PbSiGe2 (R3m), (11-20) surface, 8.3 Å film; PBEsol; surface formation energy: 0.71 J/m²
monoclinic CSi$_3$ (P2/m); PBE; average bond length from C to its 4 closest atoms: 1.910 Å
monoclinic MoTiSi$_2$ (010) surface (P2$_1$/m), 8.0-Å-thick slab; PBE (remark: doubtful: it includes the strain energy of another functional's geometry); surface formation energy: 2.09 J/m²
Li2MgMn3O8 (R-3m), neutral Li-on-Mn antisite, 28-atom cell; PBE; average displacement of first-nearest-neighbor atoms away from the defect site: 0.129 Å; maximum host-atom displacement: 0.184 Å
tetragonal Al$_4$CuPt (I422), Ag-for-Pt substitution, 1 in every 4 substituted; PBEsol; lattice parameter a: 6.111 Å; lattice parameter c: 4.952 Å; doped-site bond distance d$_{avg}$, averaged over the 10 nearest neighbours: 2.631 Å; change in average atomic volume: 1.128 %
trigonal magnesium phosphide (Mg$_3$P$_2$) (P$\bar{3}$m1), (11$\bar{2}$0) surface, 12.4-Å-thick slab; HSE06; E$_{vac}$ − E$_{CBM}$: 3.06 eV
lanthanum monoselenide (LaSe), (110)-cut slab, film thickness ~8 Å; r2SCAN+SOC; near-Fermi-level density of states (DOS, window half-width ≈ 0.2 eV): 0.572 states/eV per atom
tetragonal AlCrMo (110) surface (I4mm), 6.5-Å-thick slab; PBE (remark: doubtful); near-Fermi-level density of states (DOS, window half-width ≈ 0.2 eV): 0.801 states/eV per atom
trigonal TiTl$_2$F$_6$ (11$\bar{2}$0) surface (P$\bar{3}$m1), 8.8-Å-thick slab; PBEsol+U; E$_{vac}$ − E$_{CBM}$: 3.60 eV
titanium diselenide (TiSe$_2$), isolated sheet; RPBE+SOC; E$_{vac}$ − E$_F$: 5.22 eV
tetragonal Mg$_3$F$_2$Br$_4$ (I4/mmm), I-for-Br substitution, 1 in every 16 substituted; LDA (remark: doubtful: it includes the strain energy of another functional's geometry); ΔE$_{sub}$: 0.69 eV
trigonal Hg$_3$MgS$_3$O (P3m1); MACE-MPA-0 (machine-learned potential); c$_{44}$: 12.00 GPa; frequency of the highest optical mode at Γ in the computed cell: 539.5 cm⁻¹; mixing enthalpy with respect to P3m1 MgHg$_3$O$_4$ and P3m1 MgHg$_3$S$_4$: 15.42 meV per atom; ν$_{VRH}$: 0.393; speed of sound (longitudinal, polycrystalline): 3.332 km s⁻¹; polycrystalline transverse sound velocity: 1.397 km s⁻¹
tetragonal nickel selenide (NiSe) (P4/nmm); PBE+D3(BJ); formation energy per atom: -0.22 eV/atom [experiment: NiSe (phase not stated): formation enthalpy -14.1 kcal/mol (298 K)]
orthorhombic Sn$_2$SSe (Amm2), isolated sheet, layer number N = 1; r2SCAN+rVV10 (remark: doubtful); IP: 4.56 eV
Mg2GeSiO6 (R3), neutral Si-on-Mg antisite (site 2 of 2), 40-atom cell, from the pure elements; MACE-MPA-0+D3(BJ) (machine-learned potential); E$_{form}$: 4.34 eV
zircon-type thorium germanate; r2SCAN; D$_{calc}$: 7.090 g/cm^3; average nearest-neighbor distance ⟨d$_{NN}$⟩: 1.857 Å; lattice parameter a: 7.259 Å; lattice parameter c: 6.555 Å; average bond length from Ge to its 4 closest atoms: 1.757 Å [experiment: density 7.16 g/cm³ (zircon (β), X-ray density), a = 7.24, c = 6.542 Å (powder diffraction refinement)]
tetragonal LaB$_4$C$_2$ (P4/mmm), neutral missing B atom, supercell of 28 atoms; LDA; average displacement of first-nearest-neighbor atoms away from the defect site: -0.040 Å; maximum host-atom displacement: 0.111 Å
cubic hafnium oxysulfide (HfOS) (P2$_1$3), (001) surface, 8.4-Å-thick slab; HSE06@PBE; calculated bandgap energy: 3.31 eV
monoclinic NiPdSi$_2$ (001) surface (P2$_1$), 9.3-Å-thick slab; PET-OMat-S (machine-learned potential); surface formation energy: 0.58 J/m²
orthorhombic NbWVTiO$_8$ (Pmmm); SevenNet-l3i5 (machine-learned potential) (remark: doubtful: it relaxed to a cell whose proportions differ from the given one's by over 8%); Hill shear modulus: 62.57 GPa; Young's modulus E in the Hill approximation: 170.6 GPa; frequency of the highest optical mode at Γ in the computed cell: 691.8 cm⁻¹; mixing enthalpy with respect to Pmmm TiW$_2$NbO$_8$ and Pmmm TiV$_2$NbO$_8$: -46.61 meV per atom; ν$_{VRH}$: 0.363; speed of sound (longitudinal, polycrystalline): 6.958 km s⁻¹
tetragonal ZnK3H5 (I4/mcm), V_Zn^{×} defect, 36 atoms per supercell, pure elements as reference; PBEsol; E$_{form}$: 3.19 eV
RbMnSb (P4/nmm), under -1.5% of biaxial strain in the (001) plane (on the ordered crystal's own axes); r2SCAN+rVV10; largest local magnetic moment (spin contribution): 4.085 μB [experiment: unstrained RbMnSb (P4/nmm): ordered moment 4.22 μB (powder, for Mn, 9.9 K, neutron diffraction)]
hexagonal Ag$_3$Zn (0001) surface (P6$_3$/mmc), 9.3-Å-thick slab; PBEsol (remark: doubtful); near-Fermi-level density of states (DOS, window half-width ≈ 0.2 eV): 0.306 states/eV per atom
monoclinic zirconia (001) surface (P2$_1$/c), 10.6-Å-thick slab; PBE (remark: doubtful: a label or description may not fit the structure that was computed); E$_{vac}$ − E$_{CBM}$: 3.19 eV [experiment: ZrO2 (phase not stated): electron affinity 2.5 eV]
Cd2SnO4 (Pbam), (010) surface, 10.0 Å film; LDA; IP: 6.29 eV
tetragonal Zr$_2$SiGeO$_8$ (I$\bar{4}$); rigid-ion Morse (force field); frequency of the highest optical mode at Γ in the computed cell: 910.2 cm⁻¹; mixing enthalpy with respect to I41/a ZrGeO$_4$ and I41/a ZrSiO$_4$: 4.209 meV per atom
beta-quartz GeO2 (P6222); PBEsol (remark: doubtful: it includes the strain energy of another functional's geometry); formation energy per atom: -1.60 eV/atom [experiment: GeO2 (hexagonal, P3121): formation enthalpy -1.904 eV/atom (298 K)]
CoNiB (Ima2), (010) surface, 7.4 Å film; PBEsol; near-Fermi-level density of states (DOS, window half-width ≈ 0.2 eV): 0.974 states/eV per atom; spin polarization near E$_F$: -19.47 %; largest local magnetic moment (spin contribution): 1.223 μB
NiAs-type chromium monotelluride (11$\bar{2}$0) surface (P6$_3$/mmc), 6.1-Å-thick slab; r2SCAN; near-Fermi-level density of states (DOS, window half-width ≈ 0.4 eV): 0.355 states/eV per atom; spin polarization near E$_F$: 82.07 %; largest local magnetic moment (spin contribution): 3.724 μB
monoclinic Mo$_6$Li$_2$P$_3$Cl$_3$ (Pm), isolated sheet, layer number N = 1; PBE+D3(BJ); formation energy per atom: -0.31 eV/atom
ScAl3O6 (R3), neutral Sc-on-Al antisite (site 1 of 3), 40-atom cell, from the pure elements; PBE; E$_{form}$: -0.60 eV
gallium selenide (GaSe), isolated sheet; PBEsol+D3; IP: 5.62 eV